GGA-PBEsol run on RbSeO2F in P21/m, +1.6% biaxial strain in the (001) plane (remark: doubtful) finished: conduction-band effective mass = 1.16 m_e
r²SCAN run on Ag₂CO₃ in P2₁/m finished: formation energy = -0.9 eV atom⁻¹; vs experimental value: formation enthalpy -506.14 kJ/mol (298 K)
HSE run on La₄PtNi₂Pd in Pmm2 finished: calculated band-gap energy = 0.0 eV
HSE06+D3(BJ) run on C16H4Cl4N4 in P-1 finished: calculated lowest direct band-gap energy E_dir = 2.357 eV, hole conductivity effective mass (directional harmonic mean) = 1.271 m_e
PBEsol0 run on Cd₂Zn₆SeSTe₆ in Cm finished: calculated lowest direct band-gap energy E_dir = 2.170 eV
rigid-ion Morse (force field) run on Sr3ZnO4 in Pm-3m finished: polycrystalline longitudinal elastic wave velocity vl = 5.244 km s⁻¹, transverse wave speed cT in a polycrystalline solid = 2.975 km s⁻¹, Debye temperature ΘD from the average sound velocity = 393.7 K
GGA-PBEsol run on CsGeO6Cl in P312, +1.6% uniaxial strain along [11-20] finished: conduction-band effective mass = 0.71 m_e
HSE run on cristobalite-type GeO₂ in P4₁2₁2, uniaxial [100] strain of +2%, laterally clamped finished: mean nearest-neighbour distance = 1.735 angstrom, distance from germanium to the closest atom in its first coordination shell = 1.735 angstrom, maximum distance from Ge to its first-shell neighbors = 1.739 angstrom
PBEsol+DMFT run on FeCo7 in Fm-3m, -1% biaxial strain in the (001) plane finished: long-time d-shell moment in the paramagnet (maximum over sites) = 1.653 μB, largest unscreened (instantaneous) d-shell local moment = 2.295 μB, effective mass enhancement = 2.250
HSE run on V₂MoTe₆ in C2/m (remark: doubtful: it includes the strain energy of another functional's geometry) finished: formation energy = -0.4 eV atom⁻¹
SevenNet-l3i5 (machine-learned potential) run on Mn₄Fe₂PbSn in P4̄m2 (remark: not the ground state; doubtful: it relaxed to a cell whose proportions differ from the given one's by over 8%; without LO-TO splitting) finished: highest Γ-point phonon frequency = 254 cm⁻¹
SCAN+rVV10 run on Bi₈Te₃ in R3̄m finished: formation energy = -0.1 eV atom⁻¹
SCAN run on La2TaNbO8 in C2, +1.6% biaxial strain in the (100) plane, other dimensions held finished: conduction-band effective mass = 2.53 m_e
r²SCAN run on Ba₂MnTeO₆ in I4/mmm (remark: not the ground state) finished: largest on-site spin moment = 4.356 μB; vs experimental value: Ba2MnTeO6 (Fm-3m): ordered moment 4.34 μB (for Mn, 2.1 K, neutron powder diffraction)
r2SCAN+D3(BJ)-ATM run on Ta₅Rh in Cmmm, +3% axial strain in the [100] direction finished: ΔE vs. the undeformed cell = 7.329 meV atom⁻¹, uniaxial stress σ (positive in tension) = 4.895 GPa
TASK run on Cd₂HgZn₂Te₅ in I4̄m2, with the lattice vectors of Mg₂HgZn₂Te₅ finished: calculated band-gap energy = 1.6 eV